Calculated properties

Mg₆Ir₂Rh, (0001) thin film, about 8 Å thick (on the ordered crystal's own axes), with Ag for the outermost Mg by PBEsol → density of states within about 0.2 eV of the Fermi level 0.576 states/eV per atom
trigonal TiVMo₂N₄ [P3m1, trigonal] by HSEsol+SOC → density of states within about 0.2 eV of the Fermi level 0.360 states/eV per atom
tetragonal PdFeOTe(101) slab [P4/nmm, tetragonal], 7.0 Å film by HSE06 → density of states within about 0.2 eV of the Fermi level 0.279 states/eV per atom, spin polarisation near the Fermi level -1.42 %, largest spin moment on one atom 3.684 μB
orthorhombic Zr₃Ni(110) slab [Cmcm, orthorhombic], 12.3 Å film by HSEsol → density of states within about 0.2 eV of the Fermi level 0.646 states/eV per atom
cubic HfTiFeIr(110) slab [F4̄3m, cubic], 8.8 Å film by MS-PBEl (remark: doubtful) → density of states within about 0.2 eV of the Fermi level 0.517 states/eV per atom, spin polarisation near the Fermi level -9.71 %, largest spin moment on one atom 1.499 μB
orthorhombic YPd₂Ga(100) slab [Pnma, orthorhombic], 10.9 Å film by PBEsol → density of states within about 0.2 eV of the Fermi level 0.620 states/eV per atom
orthorhombic CrCo₅(010) slab [Amm2, orthorhombic], 4.9 Å film by r2SCAN (remark: doubtful) → density of states within about 0.2 eV of the Fermi level 0.878 states/eV per atom, spin polarisation near the Fermi level -50.47 %, largest spin moment on one atom 2.088 μB
La₃AuZn₂, (110) thin film, about 8 Å thick, with Ag for the outermost Au by HSE12s+SOC → density of states within about 0.2 eV of the Fermi level 0.923 states/eV per atom
orthorhombic Ca₄AuSnN₂(010) slab [Amm2, orthorhombic], 5.2 Å film by HSE06 → density of states within about 0.2 eV of the Fermi level 0.205 states/eV per atom
tetragonal TiPd₃(100) slab [I4/mmm, tetragonal], 5.8 Å film by HSE06 → density of states within about 0.2 eV of the Fermi level 0.614 states/eV per atom
Mo2VSe5Te [Cm], sheet, 2 layers by rVV10 → density of states within about 0.2 eV of the Fermi level 0.272 states/eV per atom, spin polarisation near the Fermi level -16.14 %, largest spin moment on one atom 0.671 μB
CaY₄Pt₅, (101) thin film, about 10 Å thick ({510} on the underlying cubic axes), with Pd for the outermost Pt by N12 → density of states within about 0.2 eV of the Fermi level 0.591 states/eV per atom
In₂Se, (001) thin film, about 9 Å thick, with Tl for the outermost In by HSE12s → density of states within about 0.2 eV of the Fermi level 0.187 states/eV per atom
CaIr2O6 [P-31m] by r²SCAN+D3(BJ)-ATM → density of states within about 0.2 eV of the Fermi level 0.522 states/eV per atom, spin polarisation near the Fermi level -81.06 %, largest spin moment on one atom 0.916 μB
tetragonal Ti₂NbZn₃ [P4/mmm, tetragonal] by MS0 → density of states within about 0.2 eV of the Fermi level 0.858 states/eV per atom
tetragonal CaCu₂As₂(100) slab [P4/nmm, tetragonal], 4.1 Å film by r²SCAN+SOC → density of states within about 0.2 eV of the Fermi level 0.466 states/eV per atom
TaWGe2Si2 [P4/mmm], (110) surface, 11.6 Å film by r2SCAN (remark: doubtful) → density of states within about 0.2 eV of the Fermi level 0.544 states/eV per atom
cubic SmTl [Pm3̄m, cubic] by HSE06 → density of states within about 0.2 eV of the Fermi level 2.831 states/eV per atom, spin polarisation near the Fermi level 83.37 %, largest spin moment on one atom 5.743 μB
tetragonal SrMoNiP₂ [I4̄m2, tetragonal] by r2SCAN → density of states within about 0.2 eV of the Fermi level 0.412 states/eV per atom, shear modulus (Hill average) 42.30 GPa, Young's modulus (Hill average) 109.2 GPa, elastic constant C11 188.4 GPa, elastic constant C12 68.12 GPa, elastic constant C13 50.88 GPa
hexagonal Zr₄GeC₂As(112̄0) slab [P6̄m2, hexagonal], 8.4 Å film by r2SCAN → density of states within about 0.2 eV of the Fermi level 0.360 states/eV per atom
SrGa2Si2 [P-3m1] by r2SCAN → density of states within about 0.2 eV of the Fermi level 0.146 states/eV per atom
tetragonal Sr₂Mn₃As₂O₂ [I4/mmm, tetragonal] by HSE06 → density of states within about 0.2 eV of the Fermi level 0.294 states/eV per atom, spin polarisation near the Fermi level -19.66 %, largest spin moment on one atom 3.865 μB; vs experiment: ordered moment 3.5 μB (for Mn, 4 K, neutron powder diffraction)
tetragonal RuZn₄(110) slab [I4/m, tetragonal], 4.4 Å film by rev-vdW-DF2 → density of states within about 0.2 eV of the Fermi level 0.576 states/eV per atom
orthorhombic Ca₃Cu₂O₅ [Immm, orthorhombic] by PBEsol → density of states within about 0.2 eV of the Fermi level 0.228 states/eV per atom, shear modulus (Hill average) 68.95 GPa, Young's modulus (Hill average) 175.2 GPa, Poisson's ratio (Hill average) 0.270, longitudinal speed of sound in a polycrystal 6.928 km/s, transverse speed of sound in a polycrystal 3.888 km/s